First-principles data

formula	space group	case	functional	remark	result	measured
InPtTi	No. 194	-	LAK	-	average DOS within approximately ±0.4 eV of the Fermi level 0.668 states/eV per atom	-
Cr4AsP	No. 129	2/2 SL	HSE06	not the ground state	average DOS within approximately ±0.4 eV of the Fermi level 0.320 states/eV per atom; spin polarisation of the electronic states near the Fermi level -42.90 %; largest local spin magnetic moment μ_spin 3.355 Bohr magnetons	-
TiMo	Pmmm	1 + 1 superlattice	PBEsol	-	average DOS within approximately ±0.4 eV of the Fermi level 1.198 states/eV per atom	-
Rh2W	No. 63	-	MS-PBEl	-	average DOS within approximately ±0.4 eV of the Fermi level 0.696 states/eV per atom	-
Zr4S4Se3Te	No. 156	-	LDA	-	average DOS within approximately ±0.4 eV of the Fermi level 0.211 states/eV per atom	-
MoVB3	No. 12	2/2 SL	HSE06	-	average DOS within approximately ±0.4 eV of the Fermi level 0.279 states/eV per atom	-
AlAu	No. 11	-	SCAN	-	average DOS within approximately ±0.4 eV of the Fermi level 0.221 states/eV per atom	-
Rh6FeIr	P-6m2	1 + 1 superlattice	TM	-	average DOS within approximately ±0.4 eV of the Fermi level 1.179 states/eV per atom; spin polarisation of the electronic states near the Fermi level 12.81 %; largest local spin magnetic moment μ_spin 3.144 Bohr magnetons	-
TiNi2SiGe	P4/mmm	2 + 2 superlattice	r2SCAN	-	average DOS within approximately ±0.4 eV of the Fermi level 0.696 states/eV per atom	-
MnAuS2	No. 13	-	AM05	-	average DOS within approximately ±0.4 eV of the Fermi level 0.469 states/eV per atom; spin polarisation of the electronic states near the Fermi level -51.53 %; largest local spin magnetic moment μ_spin 2.025 Bohr magnetons	-
Pt3Zn3Ta2	No. 26	2/2 SL	r2SCAN	-	average DOS within approximately ±0.4 eV of the Fermi level 0.496 states/eV per atom	-
MgCdTeSe	Cm	2 + 2 superlattice	r2SCAN	-	average DOS within approximately ±0.4 eV of the Fermi level 0.073 states/eV per atom	-
InRu2W	No. 225	-	r2SCAN	-	average DOS within approximately ±0.4 eV of the Fermi level 1.174 states/eV per atom	-
WNbB4	No. 160	1/1 SL	rSCAN	-	average DOS within approximately ±0.4 eV of the Fermi level 0.233 states/eV per atom	-
CoW	No. 51	-	MS-PBEl	-	average DOS within approximately ±0.4 eV of the Fermi level 0.831 states/eV per atom	-
Rh5Ru5Cr2	No. 51	2/2 SL	PBEsol	-	average DOS within approximately ±0.4 eV of the Fermi level 1.117 states/eV per atom	-
orthorhombic NiSi	No. 62	-	LAK	-	average DOS within approximately ±0.4 eV of the Fermi level 0.265 states/eV per atom	-
Mg2ZnTi	No. 123	-	LDA	-	average DOS within approximately ±0.4 eV of the Fermi level 0.851 states/eV per atom	-
Ti2SeS	P-6m2	1 + 1 superlattice	WC	-	average DOS within approximately ±0.4 eV of the Fermi level 0.388 states/eV per atom	-
NbCo2Ga	Fm-3m	-	SCAN	-	average DOS within approximately ±0.4 eV of the Fermi level 0.261 states/eV per atom; spin polarisation of the electronic states near the Fermi level 66.94 %; largest local spin magnetic moment μ_spin 1.165 Bohr magnetons	-
GdZr2Pd2	I4/mmm	-	PBEsol	-	average DOS within approximately ±0.4 eV of the Fermi level 1.532 states/eV per atom; spin polarisation of the electronic states near the Fermi level -44.14 %; largest local spin magnetic moment μ_spin 6.852 Bohr magnetons	-
GaAlRh2	No. 225	1/1 SL	M11-L	-	average DOS within approximately ±0.4 eV of the Fermi level 0.487 states/eV per atom	-
WPtSe4	No. 166	1/1 SL	vdW-DF-cx	-	average DOS within approximately ±0.4 eV of the Fermi level 0.328 states/eV per atom	-
Pd2AuSn	Fm-3m	-	LDA	-	average DOS within approximately ±0.4 eV of the Fermi level 0.438 states/eV per atom	-
Pt2Nb3Ta3	No. 155	1/1 SL	HSE06	-	average DOS within approximately ±0.4 eV of the Fermi level 0.723 states/eV per atom	-
B1 InP	-	-	HSE06	-	average DOS within approximately ±0.4 eV of the Fermi level 0.392 states/eV per atom	-
NiZrGe	No. 62	-	r2SCAN	-	average DOS within approximately ±0.4 eV of the Fermi level 0.430 states/eV per atom	-
Al2PtPdLaAg	No. 10	1/1 SL	PBEsol	-	average DOS within approximately ±0.4 eV of the Fermi level 0.516 states/eV per atom	-
AlCo2Ta	No. 225	-	PBEsol+SOC	-	average DOS within approximately ±0.4 eV of the Fermi level 0.548 states/eV per atom; largest local spin magnetic moment μ_spin 0.974 Bohr magnetons; maximum absolute site-resolved orbital moment m_orb 0.055 Bohr magnetons	ordered moment 0.75 μB (for Co)
VLaN2	No. 123	-	r²SCAN+rVV10	-	average DOS within approximately ±0.4 eV of the Fermi level 0.364 states/eV per atom	-
InNb3	No. 223	-	PBEsol	doubtful: the average over energy may be far from the value at the Fermi level itself, and can even change the other way	average DOS within approximately ±0.4 eV of the Fermi level 1.307 states/eV per atom	-
PtNiTa	No. 12	2/2 SL	PBEsol	-	average DOS within approximately ±0.4 eV of the Fermi level 0.500 states/eV per atom	-